Cd2GeSiP4 (space group I-4), interstitial Co
functional: r2SCAN, against HSE06's band edges
donor ionization energy ΔE_D from the conduction band edge: 1.18 eV
acceptor ionization energy: 1.63 eV
energy separation between the deepest defect level and the nearest band edge: 0.90 eV

CrB-type YSi, carbon interstitial (Cᵢ)
functional: r2SCAN
binding energy E_b of one inserted C atom: -1.17 eV
relaxation volume of one C interstitial: 6.7 Å³
change in total magnetic moment of the cell on adding one C atom: 0.00 Bohr magnetons

LiSc16Co24Ir7 (space group C2/m)
functional: r2SCAN
calculated bandgap energy: 0.0 eV

MgCd₃Te₄ (space group Amm2, #38), (010) slab
functional: r2SCAN+rVV10
specific surface energy: 0.5 J/m2

Ni₂₀Sn₃B₆ (space group Fm3̄m, #225)
functional: RPBE
remark: on (111)
electrochemical double layer capacitance per unit area at the RPBE level: 16.7 μF/cm²
RPBE potential of zero charge U_PZC: -0.11 V

Sc₂V₃O₈ (space group C2/m, #12)
functional: r2SCAN
net magnetic moment μ: 0.0 μ_B/atom

KCu₂Ga₃ (space group Cmcm, #63), (100) slab
functional: r2SCAN
remark: on the KGa side of (100), N next to K, H to Ga and K
dissociation barrier of adsorbed NH₃ (r2SCAN): 1.16 eV
activation barrier E_a for dissociative adsorption of NH₃(g) calculated with the r2SCAN functional: 0.70 eV
r²SCAN transition state energy for dissociative chemisorption of NH₃: 0.702 eV

Sc₃Pd₂In₃ (space group P6̄2m, #189), neutral scandium vacancy (V_Sc), Sc-rich chemical potentials
functional: r2SCAN
E_f: 2.6 eV

Ba₅Sn₃ (space group I4/mcm, #140), (001) slab
functional: r2SCAN
specific surface energy: 0.5 J/m2

Rb₂Zn₃S₄ (space group Ibam, #72)
functional: HSE06
calculated bandgap energy: 3.9 eV

CsCeS₂ (space group R3̄m, #166)
functional: r2SCAN
ρ_calc: 4.36 g cm⁻³
formation energy with respect to competing phases: -138 meV/atom
E_coh per atom: 4.77 eV atom⁻¹

Ag₂BeSiTe₄ (space group I4̄, #82)
functional: QSGW with the vertex
QP energy gap at the vertex-corrected QSGW level: 2.07 eV
E_g^dir (QSGW + vertex): 2.19 eV

Hf₂Ni₃Al₅ (space group Fm3̄m, #225)
functional: r2SCAN
enthalpy of formation: -0.5 eV atom⁻¹

Ca5(AsO4)3(OH) (space group P63)
functional: HSE06
calculated bandgap energy: 6.1 eV

Lu₂Ge₂O₇ (space group C2/m, #12)
functional: LDA
net magnetic moment μ: 0.0 μ_B/atom

wurtz-stannite Cu₂MgSiS₄
functional: DD-r2SCANH with spin-orbit coupling
calculated bandgap energy: 3.4 eV
lab value: optical gap 3.2 eV (at an unstated temperature, by diffuse reflectance)